Simulation summary

compound; symmetry; case; experimental value; method; remark; result
Ag2CdSnTe4; I-42m; -; -; r2SCAN+rVV10; -; "modulus of rigidity (G) 13 GPa; Young's modulus 35 GPa"
Mn4Fe2Ga3; I4/mmm; -; -; DFT-r2SCAN; -; bulk modulus B_0 99 GPa
SrMnTeO6 (0001) surface; P312; -; -; DFT-r2SCAN; -; ionization potential 4.00 eV
ScGaO3; P63/mmc; -; -; HSE06, on the structure from r2SCAN; -; high-frequency dielectric constant (HSE06) 3.83
Sc2Zr2O7; Fd-3m; -; -; DFT-r2SCAN; -; net spin moment 0.00 μB per atom
Hf4ZnN2; Cmcm; -; -; phonons alone in r2SCAN, at 300 K; -; r2SCAN electron mean free path at 300 K 8.1 nm
BaAg6O4; Pnna; -; -; DFT-HSE06; -; calculated VBM–CBM gap 2.09 eV
orthorhombic lanthanum orthochromite; -; -; formation enthalpy = -1536 kJ/mol, or -3.184 eV/atom (298.15 K, from solid-state cell emf measured at 875-1175 K); DFT-r2SCAN; -; enthalpy of formation -3.19 eV/atom
GdCo3Si2; Imma; -; -; DFT-r2SCAN; -; "min. plasma freq. over all directions 1.81 eV; maximum directional plasma frequency ω_p,max 3.43 eV; intraband plasma frequency for a-axis polarisation 3.43 eV; unscreened plasma frequency along b 1.81 eV; ω_p,c 1.86 eV; √⟨v_F²⟩ 3.64 10⁵ m/s"
NaPt2Se3; P63mc; -; -; strained cells' stresses (r2SCAN+rVV10); -; longitudinal modulus used as AMSET input 68 GPa
K5Bi2As2; C2/m; -; -; r2SCAN+rVV10; -; V/N 36.6 Å3/atom
Na2SrCl4; Cmcm; -; -; DFT-r2SCAN; -; net spin moment 0.00 μB per atom
orthorhombic chromium monoboride; -; -; -; DFT-r2SCAN; -; "modulus of rigidity (G) 239 GPa; Young's modulus 560 GPa"
Tb2Al; Pnma; (011) surface; -; DFT-r2SCAN; perhaps lowered by a distortion; surface energy σ 1.21 J m-2
Ca2SiSe4; Pnma; -; -; r2SCAN+rVV10; -; bulk modulus B_0 40 GPa
ScInSe3; Cmc21; -; -; AMSET without the carriers' screening of phonons (r2SCAN's bands fitted to HSE06's, with spin-orbit coupling); -; "fraction of electron scattering due to polar phonons in the pure crystal at 900 K 92 %; ratio of the maximum n-type power factor along the best axis to the worst-axis power factor at the same carrier concentration (AMSET, 900 K) 35.1; (S²σ)_max along the best-performing axis (n-type, T = 900 K, AMSET) 24.3 μW/(cm K²); AMSET n-type conductivity at 900 K for n = 10¹⁹ cm⁻³ 11 S/cm; μ_e (n = 10¹⁹ cm⁻³, 900 K, AMSET) 7 cm²/Vs"
Ba2Au3Si; Fmmm; -; -; r2SCAN+rVV10; -; "D_calc 9.00 g cm⁻³; ΔE vs. competing phases 42 meV/atom; atomisation energy per atom 4.15 eV/atom; N(E_F) 0.47 per eV per atom"
TiMoN2 (10-11) surface; P63/mmc; -; -; DFT-r2SCAN; -; surface energy σ 1.15 J m-2
Li2Cu2Si; R-3m; -; -; DFT-r2SCAN; -; enthalpy of formation -0.21 eV/atom
Sc6ReO12; R-3; -; -; DFT-r2SCAN; -; V/N 11.3 Å3/atom
Sr2ZnAl7 (112) surface; P-4m2; -; -; DFT-r2SCAN; -; surface energy σ 0.87 J m-2
Mn3(SeO3)4; P21/c; -; -; r2SCAN+U+rVV10; -; enthalpy of formation -1.32 eV/atom
α-NaFeO2; R-3m; -; -; Boltzmann equation in r2SCAN+U; without scattering by spins; "ratio of maximum to minimum directional lattice thermal conductivity at 300 K from the Boltzmann transport equation with r2SCAN+U 1.85; κ_lat along the lowest-conductivity axis (T = 300 K, BTE, r²SCAN+U) 7.44 W m-1 K-1; mean phonon thermal conductivity κ_ph at 300 K calculated using r2SCAN with a Hubbard U correction 11.68 W m-1 K-1"
CuBe2GaSe4; I-42m; -; -; DFT-r2SCAN; -; enthalpy of formation -0.73 eV/atom